Simulation summary

crystal & symmetry & system & experiment & theory & remark & calculated E$_{gap}$ [eV] \\
\hline
Cd$_{0.938}$Pd$_{0.062}$Se & P6$_3$mc & randomly mixed alloy & - & HSE06 & - & 0.80 \\
SrZnAs$_{0.233}$Sb$_{0.767}$F & P4/nmm & randomly mixed alloy & - & HSE06 & - & 0.76 \\
ScAs$_3$S$_6$ & P2$_1$/m & - & - & r²SCAN+rVV10 & - & 0.75 \\
CaGe$_2$O$_5$ & P$\bar{1}$ & - & - & r²SCAN & - & 3.47 \\
(La$_{0.25}$Gd$_{0.75}$)$_2$O$_3$ & P$\bar{3}$m1 & randomly mixed alloy & - & HSE06 & - & 5.45 \\
(Lu$_{0.125}$Gd$_{0.875}$)$_2$O$_3$ & Ia$\bar{3}$ & randomly mixed alloy & - & HSE06 & - & 5.15 \\
AlAs$_{0.923}$N$_{0.077}$ & F$\bar{4}$3m & randomly mixed alloy & - & HSE06 & - & 1.89 \\
Ge1.889Si1.111N4 & P63/m & random alloy & - & HSE06 & - & 4.55 \\
Sn$_{0.625}$Mn$_{0.375}$S & Pnma & randomly mixed alloy & - & HSE06 & The cell didn't keep the structure that is given, since its atoms moved up to 1.2 Å from their sites and it was strained by 8%, so its values are those of a distorted form & 1.42 \\
GaTe0.886S0.114 & P63/mmc & random alloy & - & HSE06 & - & 1.08 \\
SnSeTe (75% Te) & Pnma & randomly mixed alloy & - & HSE06 & - & 0.73 \\
Lu$_{0.1}$Bi$_{0.9}$VO$_4$ & I4$_1$/a & randomly mixed alloy & - & HSE06 & - & 3.33 \\
magnesium gallium vanadium oxide MgGa$_2$V$_3$O$_8$ & C2/m & - & - & r²SCAN+U & - & 0.00 \\
Zn$_{0.5}$Mg$_{0.5}$GeO$_3$ & R$\bar{3}$ & randomly mixed alloy & - & HSE06 & - & 5.03 \\
Y$_{0.5}$Gd$_{0.5}$TiO$_3$ & Pnma & randomly mixed alloy & - & HSE06 & - & 2.11 \\
Ba2Mn2As2O & C2/m & - & - & r²SCAN & - & 1.16 \\
Hf$_{0.367}$Zr$_{0.633}$S$_3$ & P2$_1$/m & randomly mixed alloy & - & HSE06 & - & 1.96 \\
Hf0.1Ti0.9S3 & P21/m & random alloy & - & HSE06 & - & 1.15 \\
Mo$_{0.5}$Sn$_{0.5}$O$_2$ & P4$_2$/mnm & randomly mixed alloy & - & HSE06 & - & 1.08 \\
Cu$_2$MgSiSeS$_3$ & Pmn2$_1$ & randomly mixed alloy & - & HSE06 & - & 2.80 \\
Gd0.5Ca0.5TiO3 & Pnma & random alloy & - & HSE06 & - & 1.16 \\
W(S$_{0.625}$Se$_{0.375}$)$_2$ & P6$_3$/mmc & randomly mixed alloy & - & HSE06 & - & 1.54 \\
Pu2C3-type Y$_2$C$_3$ & - & - & band gap = 0 eV (a metal, no gap) & r²SCAN & - & 0.00 \\
Ni$_{2.167}$Co$_{0.833}$V$_2$O$_8$ & Cmce & randomly mixed alloy & - & HSE06 & - & 3.43 \\